Computed values

SevenNet-l3i5 (machine-learned potential) run on Mo3N4Nb (space group Pm-3m) (remark: without LO-TO splitting) finished: highest optical phonon frequency at Γ = 245 cm^-1
GFN1-xTB (tight binding) run on O8SiTi3 (space group Cmmm) (remark: doubtful) finished: me* = 3.10 m₀
PBEsol run on FeNi2Pt3 (space group P2/m), (001) biaxial strain, ε = -1.6% finished: volume = 12.8 Å³ per atom
r²SCAN run on Al2InN3 (space group Cmc21), +2% biaxial (001) strain at constant perpendicular cell length finished: mean NN distance = 1.963 angstrom, shortest N–neighbor distance in the first coordination shell = 1.915 angstrom, first-shell N bond distance (max.) = 1.924 angstrom
PBEsol run on Ba3SrTe4 (space group Pm-3m), +2% uniaxial strain along [110], other dimensions held finished: me* = 0.36 m₀
PBE0@PBE run on stishovite (SiO2) (space group P42/mnm) finished: calculated band gap = 8.44 eV [measured: optical gap 8.75 eV (single crystal, 290 K, optical absorption threshold)]
PBEsol run on CuLu2S4 (space group I4/mmm) finished: calculated band gap = 0.00 eV
HSE06 run on Rb2SnCl6 (space group Fm-3m), at 1 GPa finished: calculated band gap = 3.73 eV [measured: Rb2SnCl6 (Fm-3m) at ambient pressure: optical gap 4.42 eV (powder, diffuse reflectance)]
LDA run on ordered WSe0.5Te1.5 (space group P-3m1) (remark: doubtful: it includes the strain energy of another functional's geometry) finished: relative energy taking the P3m1 atomic ordering with 7% unlike-species pairs as zero = 1.007 meV atom⁻¹
PBE run on InAuSb2 (space group P3m1), on the lattice of InGaSb2 finished: near-Fermi-level density of states (DOS, window half-width ≈ 0.2 eV) = 0.808 states/eV per atom, average band velocity magnitude at EF = 4.468 10⁵ m/s
r²SCAN run on Pb3HfZrTiO9 (space group P3m1), -1% biaxial strain in the (0001) plane finished: hole effective mass (harmonic mean over directions) = 0.702 m₀, strain energy per atom = 2.873 meV atom⁻¹, mean in-plane stress (negative in compression) = -3.104 GPa
LAK run on MoTa (space group R-3m) (remark: doubtful: it includes the strain energy of another functional's geometry) finished: ΔHf = 0.29 eV/atom
LDA run on ordered Zn0.5Hg0.5I2 (space group P-4m2), -2.4% strain applied along the [100] axis finished: calculated minimum direct band gap = 1.570 eV
PET-OMat-S (machine-learned potential) run on NbSi6VW (space group I4mm) (remark: without LO-TO splitting) finished: highest optical phonon frequency at Γ = 393 cm^-1
EAM (force field) run on titanium (space group Fm-3m) finished: bulk modulus B0 = 99 GPa [measured: Ti (hcp, P63/mmc): bulk modulus 108 GPa]
optB88-vdW run on MoRe3Te8 (space group P-6m2) finished: ΔHf = 0.13 eV/atom
MS2 run on BaCaO6Sn2 (space group P4/mmm) finished: volume = 13.5 Å³ per atom
LDA (VWN) run on TaVN2 (space group Pmm2) finished: calculated band gap = 0.00 eV
PBE run on MnP-type nickel monosilicide, (001) biaxial strain, ε = +1.6% finished: a-axis lattice constant = 5.273 angstrom, unit-cell edge length b = 3.404 angstrom, unit-cell parameter c = 5.530 angstrom, crystal density = 5.807 g/cm^3, mean NN distance = 2.300 angstrom, shortest Ni–neighbor distance in the first coordination shell = 2.300 angstrom [measured: NiSi (Pnma): a = 5.15, b = 3.35, c = 5.6 Å (powder, X-ray diffraction, on the paper's own axes); unstrained NiSi (B31 (MnP type), Pnma): density 5.86 g/cm³]
PBEsol run on ordered Sn0.125Si0.875 (space group R3m), same cell size and shape as GeSi7 finished: near-Fermi-level density of states (DOS, window half-width ≈ 0.2 eV) = 0.106 states/eV per atom
GFN1-xTB (tight binding) run on ordered Sn0.5Ge0.5 (space group Imm2), (001) biaxial strain, ε = +0.5% finished: volume = 28.3 Å³ per atom
PET-OMat-S (machine-learned potential) run on delta-TiH2 (space group Fm-3m) (remark: without LO-TO splitting) finished: highest optical phonon frequency at Γ = 1272 cm^-1
rigid-ion Morse (force field) run on rutile SnO2 (space group P42/mnm) finished: arithmetic mean of the Voigt and Reuss shear moduli = 116.7 GPa, E_VRH = 296.2 GPa [measured: shear modulus 101.8 GPa (cassiterite (rutile structure), 298 K, isotropic average), Young's modulus 263 GPa (298 K)]
r²SCAN run on TaNbGa6 (space group P4/mmm), +3% biaxial strain in the (001) plane finished: relative change in the (001) interplanar spacing = -1.290 %